PBE gives La3GdPt4Bi4 (P-43m, no. 215) an enthalpy of formation of -1.03 eV per atom.
MACE-MPA-0 (machine-learned potential) gives LaBi3 (Pm-3m) an enthalpy of formation of -0.57 eV per atom.
r²SCAN gives ZrGe2Si3N8 (Pm, no. 6) (remark: doubtful: it includes the strain energy of another functional's geometry) an enthalpy of formation of -0.87 eV per atom.
PBE predicts that a 2D sheet of Nb2W2Te3Se5 (remark: doubtful: it includes the strain energy of another functional's geometry) has an enthalpy of formation of -0.51 eV per atom.
PBE gives WMoC (R3m) an enthalpy of formation of -0.08 eV per atom.
PET-OMAD-S (machine-learned potential) gives ScGaN2 (R-3m, no. 166) an enthalpy of formation of -1.11 eV per atom.
SevenNet-l3i5+D3(BJ) (machine-learned potential) gives InAlO3 (R32, no. 155) an enthalpy of formation of -2.29 eV per atom.
MACE-MPA-0 (machine-learned potential) gives a 2D sheet of SnPtSe3S an enthalpy of formation of -0.36 eV per atom.
LAK gives V4MoWO16 (C2) an enthalpy of formation of -2.41 eV per atom.
PBE predicts that CdZnO2 (R3m, no. 160) has an enthalpy of formation of -1.15 eV per atom.
PET-OMat-S (machine-learned potential) predicts that rock-salt ScN (Fm-3m, no. 225) has an enthalpy of formation of -1.97 eV per atom. Experiment gives it a formation enthalpy of -68 kcal/mol (298 K).
PBEsol gives PbFCl-type YOCl (remark: doubtful: it includes the strain energy of another functional's geometry) an enthalpy of formation of -3.19 eV per atom. When it is measured, the formation enthalpy is -1020 kJ/mol (powder, 298 K, oxide melt drop solution calorimetry).
PBE+D3(BJ) predicts that CaPb3I8 (P-3m1, no. 164) has an enthalpy of formation of -1.19 eV per atom.
PET-OMat-S (machine-learned potential) predicts that W3Pd3SiGe2 (P-6, no. 174) has an enthalpy of formation of 0.02 eV per atom.
SevenNet-l3i5 (machine-learned potential) gives Fe2SSe (P4mm) (remark: doubtful: it includes the strain energy of another functional's geometry) an enthalpy of formation of -0.41 eV per atom.
LDA gives Sn4SiGe3O16 (Imm2, no. 44) (remark: doubtful: it includes the strain energy of another functional's geometry) an enthalpy of formation of -1.96 eV per atom.